At the vdW-DF3-opt2 level, Sn2SiGe5 (space group Cm) shows a cell volume per atom of 25.3 Å³ per atom.

According to PBEsol, CuCNS (space group P63mc) has a cell volume per atom of 16.6 Å³ per atom. Measurements on CuCNS (Pbca) find a volume of 16.53 Å³/atom (diffraction).

At the PBEsol level, tetragonal Al₂GaBN₄ (space group I4̄) (-2% (001) biaxial strain) shows a cell volume per atom of 9.2 Å³ per atom.

According to LDA, LaAl2In3Te6 (space group Cm) has a cell volume per atom of 29.3 Å³ per atom.

At the HISS level, orthorhombic Al₃InSb₂As₂ (space group Amm2) shows a cell volume per atom of 27.0 Å³ per atom.

At the PBEsol level, cubic ZnMnIn₂F₆ (space group Fm3̄m) (+1% (110) biaxial strain) shows a cell volume per atom of 14.5 Å³ per atom.

At the PET-OMAD-S (machine-learned potential) level, cubic rubidium silicofluoride shows a cell volume per atom of 16.6 Å³ per atom.

According to PBEsol, cubic NbMn (space group Pm3̄m) has a cell volume per atom of 13.9 Å³ per atom.

At the PBEsol level, cubic NiCuP (space group F4̄3m) shows a cell volume per atom of 12.3 Å³ per atom.

According to HSE12s, cubic CuPtTiMg (space group F4̄3m) has a cell volume per atom of 15.1 Å³ per atom.

According to SOGGA11, orthorhombic Pt₂Nb (space group Immm) (-0.8% (001) biaxial strain) has a cell volume per atom of 15.6 Å³ per atom. As measured, unstrained Pt2Nb (Immm) has a volume of 15.60 Å³/atom (diffraction).

At the PBEsol level, trigonal AgPt₂S₃ (space group P3̄m1) shows a cell volume per atom of 18.0 Å³ per atom.

According to MACE-MPA-0 (machine-learned potential), orthorhombic NbTaHfC₂ (space group Imm2) has a cell volume per atom of 13.8 Å³ per atom.

At the PBEsol level, PbZn3Se4 (space group R3m) shows a cell volume per atom of 25.5 Å³ per atom.

According to PET-OMAD-S (machine-learned potential), triclinic SnInCuTe₃Se (space group P1) has a cell volume per atom of 30.0 Å³ per atom.

According to r2SCAN, orthorhombic lanthanum copper oxysulfide (LaCuOS) (space group Cmme) has a cell volume per atom of 18.2 Å³ per atom. As measured, LaCuOS (P4/nmm) has a volume of 17.00 Å³/atom (diffraction).